Calculated properties

We ran MACE-MPA-0 (machine-learned potential) on Cr2GaC (R3m) and found that its bulk modulus K is 176 GPa. When Cr2GaC (P63/mmc) is measured, the bulk modulus is 188 GPa (powder, synchrotron XRD in a diamond anvil cell to 50 GPa).
We ran DFT (PBEsol) on GeLaSi (P6/mmm, hexagonal) and found that its bulk modulus K is 74 GPa.
When Ag3Al2Cu (P3m1, trigonal) is calculated with r2SCAN meta-GGA, the bulk modulus K is 106 GPa.
When Al2PtTi (P4/mmm, tetragonal) is calculated with PET-OMAD-S (machine-learned potential), the bulk modulus K is 145 GPa.
We ran PET-OMAD-S (machine-learned potential) on PdSiTi (F-43m, cubic) and found that its bulk modulus K is 155 GPa.
We ran HSE06 hybrid DFT on Cu2NiPt (P4/mmm) and found that its bulk modulus K is 180 GPa.
We ran DFT (PBEsol) on AuNb (Cmme, orthorhombic) and found that its bulk modulus K is 186 GPa.
We ran PET-OMAD-S (machine-learned potential) on ordered Mg0.5Cd0.25Zn0.25Se0.25S0.75 (Cm, monoclinic) and found that its bulk modulus K is 58 GPa.
We ran DFT (PBEsol) on AcO6ScTe (P312, trigonal) and found that its bulk modulus K is 126 GPa.
We ran SevenNet-0 (machine-learned potential) on ordered Al0.75Ga1.25SiO5 (P1, triclinic) and found that its bulk modulus K is 92 GPa.
When ordered Hf0.5Zr0.5CoAs (P-4m2, tetragonal) is calculated with BEEF-vdW, the bulk modulus K is 150 GPa.
When Cd3PbSe6Zn2 (Cm, monoclinic) is calculated with PET-OMat-S (machine-learned potential), the bulk modulus K is 36 GPa.
We ran PET-MAD-S 1.6 (machine-learned potential) on BaGe2Mg4Si (P4/mmm, tetragonal) and found that its bulk modulus K is 51 GPa.
When CsKS (F-43m) is calculated with DFT (PBEsol), the bulk modulus K is 18 GPa.
When NaO2Ta (P63/mmc, hexagonal) is calculated with DFT-LDA, the bulk modulus K is 179 GPa.
When Ag2Ga2S3Te (C2) is calculated with DFT (PBEsol), the bulk modulus K is 63 GPa.
We ran r2SCAN meta-GGA on FeTe4Zn3 (P-42m, tetragonal) and found that its bulk modulus K is 49 GPa.
We ran rVV10 on MoSe3TeV (P3m1, trigonal) and found that its bulk modulus K is 44 GPa.
We ran DFT (PBEsol) on CdClI3Rb2 (Immm, orthorhombic) and found that its bulk modulus K is 16 GPa.
When ScMoN3 (Cmcm) is calculated with PET-OMAD-S (machine-learned potential), the bulk modulus K is 164 GPa.
We ran DFT (PBEsol) on Ti6W3Ni2Pd (Immm) and found that its bulk modulus K is 192 GPa.
We ran MACE-MPA-0 (machine-learned potential) on Cd8Ni3Pd (Pm-3m, cubic) and found that its bulk modulus K is 63 GPa.
When SiTiZr (I4/mmm, tetragonal) is calculated with MACE-MPA-0 (machine-learned potential), the bulk modulus K is 132 GPa.
When AsGa6Sb5 (P3m1, trigonal) is calculated with DFT (PBEsol), the bulk modulus K is 54 GPa.
We ran HSE06 hybrid DFT on AlO2STi4 (P-6m2, hexagonal) and found that its bulk modulus K is 181 GPa.
When CuNiRhTa (I-4m2, tetragonal) is calculated with MACE-MPA-0 (machine-learned potential), the bulk modulus K is 227 GPa.
We ran PET-OMat-S (machine-learned potential) on PtRuW (P4/nmm, tetragonal) and found that its bulk modulus K is 257 GPa.
We ran SevenNet-l3i5 (machine-learned potential) on AlGaHgSc (Pmmm, orthorhombic) and found that its bulk modulus K is 78 GPa.
We ran PET-MAD-S 1.6 (machine-learned potential) on LuPdSi (P63/mmc, hexagonal) and found that its bulk modulus K is 102 GPa.
We ran MACE-MPA-0+D3(BJ) (machine-learned potential) on BiGeSeTe2 (C2, monoclinic) and found that its bulk modulus K is 29 GPa.
We ran DFT (PBEsol) on N2ScY (Cmmm, orthorhombic) and found that its bulk modulus K is 187 GPa.
We ran DFT (PBEsol) on double perovskite Ba2O6ScTa (Fm-3m, cubic) and found that its bulk modulus K is 163 GPa.